{"formula": "SnSi7C8", "sg": "#6", "case": "under biaxial strain of +1.5% in the (001) plane", "xc": "PBEsol", "remark": "doubtful: the result may have an error that comes from the set-up or the analysis", "electron effective mass m* [mₑ]": 0.34}
{"formula": "bcc cobalt", "xc": "LDA", "DOS within ~0.2 eV of EF [states/eV per atom]": 1.565, "average Fermi velocity [10⁵ m/s]": 2.963, "spin polarization ratio near the Fermi energy [%]": -81.31, "maximum local spin moment [Bohr magnetons]": 1.724, "experimental value": "Co (Im-3m): ordered moment = 1.7 μB (film, for Co)"}
{"formula": "Ga6AlInP8", "sg": "Pm", "xc": "PBE+D3(BJ)", "computed lowest direct band-gap energy E_dir [eV]": 1.284}
{"formula": "GeNbO4", "sg": "#166", "xc": "PBE", "V/N [A^3/atom]": 10}
{"formula": "wurtzite indium phosphide", "xc": "GW (G0W0@LDA)", "computed lowest direct band-gap energy E_dir [eV]": 1.037, "experimental value": "InP (P63mc): band gap = 1.42 eV (nanostructure, 300 K, photoluminescence)"}
{"formula": "NbW3CrN5", "sg": "P3m1", "case": "-1.5% biaxial strain in the (0001) plane", "xc": "PET-OMat-S (machine-learned potential)", "strain-induced change in total energy [meV/atom]": 8.475, "half-trace of the in-plane stress tensor (compression negative) [GPa]": -9.137}
{"formula": "Ge3Si3N8", "sg": "#6", "xc": "PBEsol", "V/N [A^3/atom]": 12}
{"formula": "rock-salt ScN", "sg": "Fm-3m", "case": "-1.5% biaxial strain in the (001) plane", "xc": "PBEsol", "strain-induced change in total energy [meV/atom]": 8.238, "half-trace of the in-plane stress tensor (compression negative) [GPa]": -7.921}
{"formula": "W7Nb", "sg": "P-4m2", "case": "+1.6% uniaxial strain along [100]", "xc": "PBEsol", "remark": "doubtful", "DOS within ~0.2 eV of EF [states/eV per atom]": 0.450}
{"formula": "ZrTaCSi", "sg": "#160", "case": "at a pressure of 16 GPa", "xc": "PET-OMAD-S (machine-learned potential)", "V/N [A^3/atom]": 14}
{"formula": "Cs2ZrBr3I3", "sg": "#160", "xc": "r2SCAN", "V/N [A^3/atom]": 42}
{"formula": "HfZnO3", "sg": "R32", "case": "+2.25% uniaxial strain along [0001]", "xc": "HSE06", "computed Eg [eV]": 5.2}
{"formula": "γ-titanium monohydride", "sg": "#131", "case": "under biaxial strain of +1.2% in the (001) plane", "xc": "r2SCAN", "V/N [A^3/atom]": 10}
{"formula": "MoPtNi", "sg": "#44", "xc": "PBE", "V/N [A^3/atom]": 14}
{"formula": "B3NPAs", "sg": "#156", "xc": "PET-OMAD-S (machine-learned potential)", "E_f [eV per atom]": -0.1}
{"formula": "InBPSb", "sg": "#160", "case": "same cell size and shape as InBPAs", "xc": "PBEsol", "mean NN distance [Å]": 2.121, "average distance from the Sb site to its 3 nearest neighbors [Å]": 2.268}
{"formula": "HfSSe", "sg": "#156", "case": "shear strain of +1.2% between the [11-20] and [1-100] directions", "xc": "PBE+D3(BJ)", "mean NN distance [Å]": 2.593, "shortest Hf–neighbor distance in the first coordination shell [Å]": 2.535, "longest Hf–X distance (X = first-shell neighbor) [Å]": 2.678}
{"formula": "Co3Ir2Si10", "sg": "#166", "case": "under biaxial strain of -2.4% in the (010) plane", "xc": "PBEsol", "DOS within ~0.4 eV of EF [states/eV per atom]": 0.329, "strain-induced change in total energy [meV/atom]": 13.96, "half-trace of the in-plane stress tensor (compression negative) [GPa]": -7.091}
{"formula": "CoMoS2Se2", "case": "two-dimensional (2D) nanosheet, εyy = +3%, other strain components zero, y in-plane and ⊥ shortest lattice vector", "xc": "PBEsol", "computed Eg [eV]": 0.0}
{"formula": "Cd5SeTe4", "sg": "#160", "case": "-3.6% biaxial strain parallel to (0001), zero out-of-plane strain", "xc": "optB88-vdW", "electron effective mass m* [mₑ]": 0.06}
{"formula": "CdZnAl4O8", "sg": "#216", "case": "uniaxial [110] strain of +4.5%", "xc": "PBE", "V/N [A^3/atom]": 11}
{"formula": "rock salt barium sulfide", "sg": "#225", "xc": "r2SCAN", "V/N [A^3/atom]": 33, "experimental value": "volume = 32.58 Å³/atom (diffraction)"}
{"formula": "RuMoN2", "sg": "#166", "case": "at a pressure of 2 GPa", "xc": "LDA", "V/N [A^3/atom]": 10}
{"formula": "PdS2", "sg": "P63/mmc", "xc": "PBE+D3(BJ)", "V/N [A^3/atom]": 20, "experimental value": "PdS2 (Pbca): volume = 18.99 Å³/atom (diffraction)"}
{"formula": "cobalt(II) chloride (CoCl2)", "case": "two-dimensional (2D) nanosheet", "xc": "revPBE", "E_f [eV per atom]": -0.6}
{"formula": "Sn2Si5C2Ge5", "sg": "#160", "case": "uniaxial [0001] strain of -2%", "xc": "GFN1-xTB (tight binding)", "DOS within ~0.4 eV of EF [states/eV per atom]": 0.139}
{"formula": "KNa4AuSb2", "sg": "#166", "xc": "r2SCAN", "mh* (harmonic average over directions) [mₑ]": 0.406}
{"formula": "SrCaTi2O6", "sg": "#123", "xc": "PBEsol", "E_f [eV per atom]": -3.2}
{"formula": "HfZrTi2O8", "sg": "#25", "xc": "HSEsol", "computed Eg [eV]": 3.8}
{"formula": "L12 MnZn3", "sg": "#221", "case": "FM spin arrangement", "xc": "PBEsol", "DOS within ~0.4 eV of EF [states/eV per atom]": 0.552, "spin polarization ratio near the Fermi energy [%]": -27.53, "maximum local spin moment [Bohr magnetons]": 2.839, "experimental value": "MnZn3 (α): ordered moment = 2.5 μB (for Mn, neutron diffraction)"}
{"formula": "tellurium (Te)", "sg": "#221", "case": "under biaxial strain of +1% in the (001) plane", "xc": "PBE", "V/N [A^3/atom]": 33, "experimental value": "unstrained Te (P3221): volume = 33.77 Å³/atom (diffraction)"}
{"formula": "Os4GeSi3", "sg": "#146", "case": "under biaxial strain of -3% in the (11-20) plane", "xc": "LDA", "remark": "doubtful: the gap is so narrow that the bands may be inverted", "electron effective mass m* [mₑ]": 0.76}